DFT results

FrCs₃Cl₄ (Cmmm, #65) by r2SCAN => mean electron effective mass 0.41 m_e
TiHf3SSe7 (P3m1) by r2SCAN+D3(BJ) => density 6.718 g/cm³, mean distance to the nearest neighbour 2.618 Å, lattice constant a 3.690 Å, lattice constant c 24.48 Å, mean distance from the Hf site to its 6 nearest neighbours 2.637 Å
Pb₂Ge₃C (Imm2, #44) by PBEsol => formation energy 0.50 eV/atom
PtS₂O₈ (C2/m, #12) by MACE-MPA-0+D3(BJ) (machine-learned potential) => shear modulus (Hill average) 11.14 GPa, Young's modulus (Hill average) 28.38 GPa, Poisson's ratio (Hill average) 0.274
zirconium ditelluride (ZrTe₂) (R-3m, #166), at 1.5 GPa by LDA => volume 28.6 Å³/atom
CsRbPb2I6 (Pmn21) by HSE06 => computed smallest direct gap 3.200 eV
GeSi₂ (I4₁/amd, #141), -2% [100] uniaxial strain by r2SCAN => energy relative to the unstrained cell 4.534 meV/atom, uniaxial stress, positive in tension -3.453 GPa
LaAlPAs (R3m, #160) by HSE06 => formation energy -0.83 eV/atom
ZrHfSn (P4/nmm, #129) by HSE06 => density of states within about 0.2 eV of the Fermi level 0.607 states/eV per atom
Sc2InAlN4 (R3m) by PBEsol (remark: without LO-TO splitting) => highest zone-center phonon frequency 674 cm-1
Si2Se (Cmcm), at 2 GPa by vdW-DF-C09 (remark: without LO-TO splitting) => highest zone-center phonon frequency 529 cm-1
ScPbIO₆ (P312, #149) by MS1 => formation energy -1.56 eV/atom
inverse perovskite Ti₃InN, biaxial ε_∥ = -1%, (001) plane by PET-OMat-S (machine-learned potential) => volume 14.8 Å³/atom
hexagonal lithium phosphide (P6₃/mmc, #194) by WC => computed band gap 0.64 eV
LaCl₂Br (R-3m, #166) by HSE06+D3 => lowest optical phonon at the zone centre (negative if imaginary) 38.07 cm⁻¹
AgNaSn₂Br₆ (R3, #146), fixed AgNaSn₂Cl₆ cell by HSE06 => computed smallest direct gap 2.926 eV
WMo₄C₅ (P-6m2, #187) by LDA => density of states within about 0.2 eV of the Fermi level 0.204 states/eV per atom
stishovite (silica), -2% [100] uniaxial strain by B1WC => computed smallest direct gap 7.452 eV; vs expt.: unstrained SiO2 (P42/mnm): optical gap 8.75 eV (single crystal, 290 K, optical absorption threshold)
BaPt3Ni2 (P6/mmm) by r2SCAN (remark: without LO-TO splitting) => highest zone-center phonon frequency 257 cm-1
KTaO3 (Pm-3m) by PBEsol => bulk modulus 205 GPa; vs expt.: bulk modulus 235 GPa (cubic perovskite, adiabatic)
Ta5Cr (P4/mmm) by PBEsol => lowest optical phonon at the zone centre (negative if imaginary) 46.44 cm⁻¹
CaPd₃B (P4mm, #99), shear strain of +4.5% between the [001] and [110] directions by PBEsol+DMFT => largest lasting moment of a d shell in the paramagnet 0.007 μB, largest instantaneous moment of a d shell 0.693 μB, mass enhancement of the quasiparticles 1.007
Cr3Si-type Mo₃Sn, biaxial ε_∥ = -1%, (001) plane by PBEsol => volume 16.0 Å³/atom
MgZnO₂ (P3m1, #156), (4+4) SL by PBEsol => mean lattice thermal conductivity at 300 K 28.79 W/(m K), lattice thermal conductivity across the c axis at 300 K 36.80 W/(m K), lattice thermal conductivity along the c axis at 300 K 12.76 W/(m K), mean lattice thermal conductivity at 300 K with a single isotope of each element 31.27 W/(m K)